First-principles data

formula & symmetry & system & experimental value & functional & remark & highest-frequency Γ mode without LO–TO splitting [cm⁻¹] \\
\hline
Zn₆BeTe₇ & R3, rhombohedral & - & - & DFT-PBEsol & without LO-TO splitting & 435 \\
Ag₃Sr & Pnma, orthorhombic & - & - & MACE-MPA-0 (machine-learned potential) & without LO-TO splitting & 142 \\
Ni₂PtCoRu₂ & P4mm, tetragonal & - & - & PET-OMat-S (machine-learned potential) & without LO-TO splitting & 258 \\
MgCd3Po4 & P-43m & - & - & PET-MAD-S 1.6+D3(BJ) (machine-learned potential) & without LO-TO splitting & 241 \\
Ru3GaGe2 & P6/mmm & - & - & MACE-MPA-0 (machine-learned potential) & without LO-TO splitting & 258 \\
TlY₃ & Pm3̄m, cubic & - & - & PET-OMat-S (machine-learned potential) & without LO-TO splitting & 158 \\
Ga2B3N5 & Cm & - & - & PET-MAD-S 1.6 (machine-learned potential) & without LO-TO splitting & 1072 \\
TlSeO₂F & P2₁/m, monoclinic & - & - & SevenNet-0 (machine-learned potential) & without LO-TO splitting & 821 \\
Al₃RuW₂ & R3̄m, rhombohedral & - & - & SevenNet-0 (machine-learned potential) & without LO-TO splitting & 517 \\
Na₂FeC₅N₆H₄O₃ & Pnnm, orthorhombic & -3% biaxial strain parallel to (001) & unstrained Na2FeC5N6H4O3 (Pnnm): highest zone-centre phonon = 3630 cm⁻¹ (FTIR) & DFT-PBEsol & without LO-TO splitting & 3662 \\
AgSc₂CSn & P4/mmm, tetragonal & - & - & MACE-MPA-0 (machine-learned potential) & without LO-TO splitting & 559 \\
CrBO₄ & I4̄, tetragonal & - & - & PET-OMat-S (machine-learned potential) & without LO-TO splitting & 915 \\
CS₂ & Cmce, orthorhombic & pressurized to 2 GPa & CS2 (Cmce) at ambient pressure: highest zone-centre phonon = 1530 cm⁻¹ (ATR infrared) & DFT (LDA) & without LO-TO splitting & 1550 \\
Au₂Cu₂AgCo₃ & R3m, rhombohedral & - & - & SevenNet-0 (machine-learned potential) & without LO-TO splitting & 212 \\
Ba5Bi4 & Cmce & - & - & SevenNet-0+D3(BJ) (machine-learned potential) & without LO-TO splitting & 74 \\
U2NBiSe2 & P-4m2 & - & - & SevenNet-0 (machine-learned potential) & without LO-TO splitting & 172 \\
cubic Mg₂Si & - & - & highest zone-centre phonon = 266.9 cm⁻¹ (300 K, infrared-active TO mode) & DFT (r2SCAN) & without LO-TO splitting & 286 \\
Ca2Ag2Ni7Au & Pm & - & - & MACE-MPA-0 (machine-learned potential) & without LO-TO splitting & 251 \\
Al₄CuNi₅ & P4/mmm, tetragonal & - & - & hybrid DFT (HSE06) & without LO-TO splitting & 363 \\
ordered GeSe₀.₅Te₀.₅ & Cm, monoclinic & - & - & DFT-PBEsol & without LO-TO splitting & 181 \\
rock salt YTe & Fm3̄m, cubic & - & - & DFT-PBEsol & without LO-TO splitting & 177 \\
Al₆RuCu₅ & Cmmm, orthorhombic & - & - & DFT-PBEsol & without LO-TO splitting & 371 \\
LiAsO₂ & P4/nmm, tetragonal & - & - & rev-vdW-DF2 & without LO-TO splitting & 815 \\
Al₃Ga₄NAs₆ & R3m, rhombohedral & - & - & PET-OMat-S (machine-learned potential) & without LO-TO splitting & 557 \\